DFT results

Formula & Symmetry & System & experimental value & Method & Remark & Result \\
\hline
trigonal Rb$_2$AgCrI$_6$ & P-3m1 & spins ferromagnetic & - & r²SCAN & - & maximum local spin moment 3.222 μB \\
tetragonal MnPt$_4$Zn & P4/mmm & - & - & PET-OMat-S (machine-learned potential) & not the ground state & formation energy per atom -0.4 eV atom⁻¹ \\
orthorhombic Sb$_2$O$_5$ (antimony pentoxide) & Cmmm & - & Sb2O5 (C2/c): formation enthalpy = -230 kcal/mol (298 K) & r²SCAN & - & formation energy per atom -1.4 eV atom⁻¹ \\
cubic Ta$_3$Ag & Pm-3n & - & - & PBEsol & - & bulk modulus K 200 GPa \\
monoclinic ordered K$_{1.5}$Na$_{0.5}$AuAs & Pm & at 2 GPa & - & B3LYP & - & calculated band-gap energy 1.8 eV \\
trigonal Y$_2$STeH$_2$ & P-3m1 & - & - & r²SCAN & - & CBM effective mass 0.32 mₑ \\
trigonal Mg$_2$Al$_2$Se$_3$Te$_2$ & P-3m1 & - & - & rev-vdW-DF2 & - & hole effective mass (harmonic mean over directions) 0.589 mₑ \\
orthorhombic La$_2$BiTe & Cmme & +0.75% biaxial strain in the (001) plane & - & r²SCAN & - & maximum first-shell Te–neighbour separation r$_{max}$ 3.332 Å; ε$_⊥$ (normal to the (001) plane) -0.582 % \\
Fe4N3 & I4/mmm & spins alternating (100) planes & - & HSE06 & - & magnetic moment per atom 0.0 Bohr magnetons per atom \\
In6AlAs2Bi5 & Cm & - & - & r²SCAN & - & average distance from the Bi site to its 4 nearest neighbors 2.885 Å \\
zircon-type lutetium orthovanadate & I4$_1$/amd & - & band gap = 3.79 eV (normal-incidence reflectance maximum) & HSE06 & - & calculated direct gap E$_g$,dir 4.561 eV; hole effective mass (harmonic mean over directions) 4.775 mₑ \\
C3H3BrN2S3 & P21/m & - & - & r2SCAN+D3(BJ)+SOC & - & volume 16 Å³/atom \\
tetragonal MnPd$_8$ & I4/mmm & spins alternating (001) planes & - & r²SCAN & - & electronic density of states near the Fermi level (within about 0.4 eV) 1.133 states/eV per atom; maximum local spin moment 4.284 μB \\
Ag2SiO3 & P212121 & +1.6% uniaxial strain along [010], other dimensions held & - & r2SCANh & - & calculated direct gap E$_g$,dir 1.803 eV \\
rhombohedral In$_2$S$_2$Se & R-3m & - & - & r2SCAN+D3(BJ) & - & c$_{13}$ 16.70 GPa; c$_{33}$ 37.83 GPa; c$_{44}$ 13.79 GPa; Poisson's ratio from the Hill-averaged bulk and shear moduli 0.257 \\
tetragonal Ru$_3$Ni & P4/mmm & - & - & vdW-DF-cx & - & electronic density of states near the Fermi level (within about 0.2 eV) 1.344 states/eV per atom; mean magnitude of the group velocity on the Fermi surface 3.875 10⁵ m/s \\
cubic KBa$_2$O$_6$Br & Fm-3m & - & - & MACE-MPA-0 (machine-learned potential) & without LO-TO splitting & highest phonon wavenumber at q = 0 (without LO–TO splitting) 630 cm-1 \\
monoclinic KHCl$_2$ & P2$_1$/m & - & - & TM & doubtful: it includes the strain energy of another functional's geometry & formation energy per atom -1.3 eV atom⁻¹ \\
monoclinic Ni$_5$Co$_2$Cu$_4$ & Cm & - & - & HSE06 & - & magnetic moment per atom 0.7 Bohr magnetons per atom \\
rhombohedral Mg$_4$Co$_2$NiZn & R-3m & - & - & PBEsol & - & bulk modulus K 91 GPa \\
monoclinic Ca$_2$AlNbO$_6$ & C2/m & - & - & SevenNet-0 (machine-learned potential) & - & lowest optical phonon frequency at Γ (imaginary shown as negative) 70.83 cm-1 \\
PtAu & Cmmm & - & - & mBEEF & - & volume 16 Å³/atom \\
rhombohedral Pd$_3$Te$_8$ & R-3 & +2.4% uniaxial strain along [0001] & - & rSCAN & - & calculated band-gap energy 0.0 eV \\
tetragonal Ca$_2$GeO$_4$ (calcium orthogermanate) & I4/mmm & at 16 GPa & - & r2SCANh & - & calculated band-gap energy 5.9 eV \\
TiCr2Pt9 & P4/mmm & - & - & MACE-MPA-0 (machine-learned potential) & - & lowest optical phonon frequency at Γ (imaginary shown as negative) 63.30 cm-1 \\
BaMg4GeSi2 & P4/mmm & - & - & PBEsol & - & volume 23 Å³/atom \\
trigonal PbMnZnF$_6$ & P312 & - & - & HSE06 & - & volume 15 Å³/atom \\
Fe6AlSi & P4/mmm & - & - & r2SCAN-L & - & volume 12 Å³/atom \\
PbMn2F6 & P-31m & spins ferromagnetic & - & PBEsol & - & magnetic moment per atom 1.1 Bohr magnetons per atom \\
monoclinic ordered Cd$_{0.25}$Hg$_{0.25}$Zn$_{0.5}$Se$_{0.125}$S$_{0.875}$ & Pm & - & - & M06-SX & - & calculated band-gap energy 1.8 eV \\
rhombohedral Ni$_2$CoGaO$_6$ & R3 & +3% biaxial strain in the (0001) plane & - & PBEsol & - & maximum local spin moment 1.106 μB; energy relative to the unstrained structure 18.52 meV atom⁻¹; ⟨σ$_∥$⟩ (tension positive) 11.07 GPa \\
rhombohedral CuGaSeTe & R3m & - & - & PET-OMat-S (machine-learned potential) & - & volume 26 Å³/atom \\